{"compound": "Mg4SnGeSi2N8", "space_group": "No. 1", "system": "uniaxial [001] strain of +2%, laterally clamped", "method": "HSE06+D3(BJ)", "calculated band gap [eV]": 3.89}
{"compound": "niobium phosphide", "space_group": "No. 109", "system": "under uniaxial strain of -2% in the [001] direction", "method": "SCAN", "calculated band gap [eV]": 0.00, "lab value": "unstrained NbP (I41md): band gap 0 eV (a metal, no gap)"}
{"compound": "W4S3Se5", "space_group": "No. 156", "system": "P3m1 configuration, 10% heteroatomic pairs", "method": "GLLB-SC", "calculated band gap [eV]": 1.14}
{"compound": "KBiHf2O6", "space_group": "No. 38", "system": "at p = 15 GPa", "method": "B3LYP", "calculated band gap [eV]": 5.63}
{"compound": "YSc4AlN6", "space_group": "P4mm", "system": "+2% biaxial strain in the (001) plane", "method": "GGA-PBE", "calculated band gap [eV]": 0.00}
{"compound": "α-cesium lead iodide", "space_group": "No. 221", "method": "HSE06@PBE", "calculated band gap [eV]": 1.73}
{"compound": "Sc3GaN4", "space_group": "No. 123", "system": "under +3.6% shear between [100] and [001]", "method": "MS2", "calculated band gap [eV]": 0.49}
{"compound": "CdZnTe2", "space_group": "No. 160", "system": "-2.25% (0001) biaxial strain, out-of-plane dimension fixed", "method": "r²SCAN", "calculated band gap [eV]": 1.55}
{"compound": "CoCuCr4O8", "space_group": "No. 216", "system": "keeping the CoCuRh4O8 lattice", "method": "RPBE", "calculated band gap [eV]": 0.00}
{"compound": "Ru3Si", "space_group": "No. 225", "method": "GGA-PBEsol", "calculated band gap [eV]": 0.00}
{"compound": "tetragonal hafnium oxide", "system": "+2.25% (001) biaxial strain, out-of-plane dimension fixed", "method": "HSE06@PBE", "calculated band gap [eV]": 6.25, "lab value": "unstrained HfO2 (phase not stated): band gap 5.8 eV (approximate value)"}
{"compound": "Al2SeS", "space_group": "No. 187", "method": "HSE06@PBE", "calculated band gap [eV]": 1.91}
{"compound": "Ti3Al", "space_group": "P63/mmc", "system": "+1% uniaxial strain along [0001]", "method": "WC", "calculated band gap [eV]": 0.00, "lab value": "unstrained Ti3Al (P63/mmc): band gap 0 eV (metallic, no gap)"}
{"compound": "yttrium scandate", "space_group": "No. 156", "method": "HSE", "calculated band gap [eV]": 5.23, "lab value": "YScO3 (amorphous): band gap 6.0 eV (film)"}
{"compound": "Al3InN4", "space_group": "No. 186", "method": "r²SCAN", "calculated band gap [eV]": 3.20}
{"compound": "PbZnSeTe", "space_group": "P3m1", "method": "PW91", "calculated band gap [eV]": 0.55}
{"compound": "A15 Cr3Pt", "system": "optimized from Pm-3n", "method": "vdW-DF-C09", "calculated band gap [eV]": 0.00}
{"compound": "VN", "space_group": "P63/mmc", "system": "started as P63/mmc", "method": "GGA-PBE", "calculated band gap [eV]": 0.00, "lab value": "VN (NaCl type, Fm-3m): band gap 0 eV (a metal, no gap)"}
{"compound": "Al3AsSb2", "space_group": "No. 156", "system": "under uniaxial strain of -3% in the [11-20] direction", "method": "DFT-LDA", "calculated band gap [eV]": 0.00}
{"compound": "ScAl2N3", "space_group": "No. 156", "method": "PBEsol0", "calculated band gap [eV]": 4.83}
{"compound": "ZnGeO2", "space_group": "No. 62", "system": "keeping the SnGeO2 lattice", "method": "HSE06@PBE", "calculated band gap [eV]": 2.37}
{"compound": "Er2CuAl3", "space_group": "No. 166", "system": "under uniaxial strain of +1.6% in the [0001] direction", "method": "DFT-LDA", "calculated band gap [eV]": 0.00}
{"compound": "Cd6SSe5", "space_group": "No. 156", "system": "under +1.12% shear between [0001] and [11-20]", "method": "PBE+D4", "calculated band gap [eV]": 0.60}
{"compound": "PtPdSe2S2", "system": "sheet, +0.5% uniaxial strain along a shortest lattice vector", "method": "PW91", "calculated band gap [eV]": 1.25}
{"compound": "Cs2HgTiF6", "space_group": "Fm-3m", "system": "at 3 GPa", "method": "HSE", "calculated band gap [eV]": 2.58}
{"compound": "MnB2", "space_group": "P6/mmm", "system": "+4.5% shear strain between [11-20] and [0001]", "method": "SCAN", "remark": "not the ground state", "calculated band gap [eV]": 0.00, "lab value": "unstrained MnB2 (P6/mmm): band gap 0 eV (a metal, no gap)"}
{"compound": "IrPdSi2", "space_group": "No. 31", "method": "rSCAN", "calculated band gap [eV]": 0.00}
{"compound": "Ca2Pb3SnSb2", "space_group": "No. 115", "system": "under +1.5% shear between [110] and [001]", "method": "DFT-LDA", "calculated band gap [eV]": 0.00}
{"compound": "In4Al2B2Sb3As5", "space_group": "Pm", "method": "DFT-LDA", "calculated band gap [eV]": 0.00}
{"compound": "In4P3As", "space_group": "No. 121", "method": "DFT-LDA", "calculated band gap [eV]": 0.36}
{"compound": "BAlN2", "space_group": "No. 187", "method": "r2SCAN0", "calculated band gap [eV]": 5.12}
{"compound": "sodium hexafluoroarsenate", "space_group": "No. 225", "system": "keeping the NaSbF6 lattice", "method": "r2SCANh", "calculated band gap [eV]": 6.88}